Calculated properties

optB88-vdW run on Rb2AgInF6 (space group Fm-3m) finished: calculated E_g = 1.70 eV
LDA (VWN) run on Sb2S3 (space group R-3m), -0.5% biaxial strain in the (0001) plane (remark: doubtful: the gap is so narrow that the bands may be crossed or inverted) finished: calculated E_g = 0.14 eV [measured: unstrained Sb2S3 (orthorhombic stibnite, Pnma): band gap = 1.7 eV (single crystal, optical absorption)]
HSE06@PBE run on rock-salt lead monotelluride finished: calculated E_g = 0.97 eV [measured: band gap = 0.31 eV (cubic, 298 K)]
PBE+D4 run on AgZn (space group R-3m) finished: calculated E_g = 0.00 eV [measured: AgZn (phase not stated): band gap = 0 eV (metallic, no gap)]
PBE+D3(BJ) run on TaPt3S2Se6 (space group Pm), -1% biaxial strain parallel to (010) finished: calculated E_g = 0.00 eV
HSE06@PBE run on SnSiO4 (space group C2/m) finished: calculated E_g = 4.55 eV
PBE run on ZrTa4C5 (space group R-3m), pressure: 5 GPa finished: calculated E_g = 0.00 eV
PBE run on beta-trisilicon tetranitride, under uniaxial strain of +3% in the [11-20] direction finished: calculated E_g = 4.36 eV [measured: unstrained Si3N4 (amorphous): band gap = 5.0 eV (approximate value)]
PBEsol run on divanadium nitride (space group P-3m1) finished: calculated E_g = 0.00 eV
LDA run on AlB3N4 (space group Imm2) finished: calculated E_g = 2.27 eV
PBEsol run on HfRu2IrO8 (space group P2/m) finished: calculated E_g = 0.00 eV
PBE run on NaBaZrBiO6 (space group F-43m), -1.2% biaxial strain parallel to (001) (remark: doubtful) finished: calculated E_g = 1.45 eV